Computed values

Compound & Space group & Case & measured & Functional & Remark & Result \\
\hline
hexagonal TiSiC$_{2}$ & P6$_{3}$mc, hexagonal & - & - & DFT-PBE & doubtful & hole eff. mass (directional harmonic avg.) 1.636 m_e \\
monoclinic Pb$_{2}$HfGeN$_{4}$ & Cm, monoclinic & +3% uniaxial strain along [100] & - & WC & - & hole eff. mass (directional harmonic avg.) 0.853 m_e \\
tetragonal Na$_{3}$Cl$_{2}$Br & I4/mmm, tetragonal & +1% biaxial strain in the (110) plane & - & DFT-PBEsol & - & theoretical VBM–CBM gap 4.50 eV \\
cubic BaZrO3 & Pm-3m & at 4 GPa & BaZrO3 (cubic perovskite, Pm-3m) at ambient pressure: highest zone-centre phonon = 520 cm⁻¹ (ceramic, IR spectroscopy) & MACE-MPA-0 (machine-learned potential) & without LO-TO splitting & maximum zone-center phonon frequency (no LO-TO splitting) 509 cm^-1 \\
trigonal SnAsF & P3m1, trigonal & at 2 GPa & - & rev-vdW-DF2 & - & atomic volume 20.3 Å3/atom \\
trigonal MnCdPI & P3m1, trigonal & - & - & DFT-PBE & - & DOS within ~0.2 eV of E$_{F}$ 0.493 states/eV per atom; average electron speed at the Fermi level 3.640 10⁵ m/s; electron spin polarization in an energy window around E$_{F}$ -19.14 %; maximum atom-resolved spin moment 3.633 μ_B \\
rutile TiO$_{2}$ & - & - & shear modulus = 111 GPa (rutile), Young's modulus = 282 GPa (rutile, polycrystal, 298 K), C11 = 273 GPa (rutile, single crystal, 293 K), C12 = 177 GPa (rutile, 298 K), C13 = 149 GPa (rutile, single crystal, 293 K) & DFT-PBE & - & G$_{VRH}$ 109.0 GPa; Hill Young's modulus E$_{H}$ 278.4 GPa; second-order elastic constant C$_{11}$ 257.9 GPa; second-order elastic constant C$_{12}$ 169.1 GPa; second-order elastic constant C$_{13}$ 147.0 GPa \\
rhombohedral InGaO$_{3}$ & R$\bar{3}$, rhombohedral & -1.2% biaxial strain in the (0001) plane & - & PET-MAD-S 1.6 (machine-learned potential) & - & E$_{strained}$ − E$_{unstrained}$ 4.081 meV per atom; average in-plane normal stress (+ tensile, − compressive) -4.967 GPa \\